Calculated properties

BaFe2P4Rh2Sr (C222, no. 21) / r2SCAN / incompressibility 99 GPa
gallium monosulfide (GaS) (C2/m, no. 12), freestanding sheet, layer count 1 / HSE06+D3(BJ) / valence band maximum below the vacuum level 6.48 eV [experimental value: GaS (P63/mmc): ionisation energy = 6.5 eV (ultraviolet photoemission in ultrahigh vacuum)]
VMo4GeSi2 (I4/mcm), (101) surface, 10.8 Å film / BLYP / computed bandgap energy 0.00 eV
Al3Y4Zn (110) (P4/mmm, no. 123), 10.0 Å thick / HSEsol (remark: doubtful: it includes the strain energy of another functional's geometry) / specific surface energy 1.24 J/m^2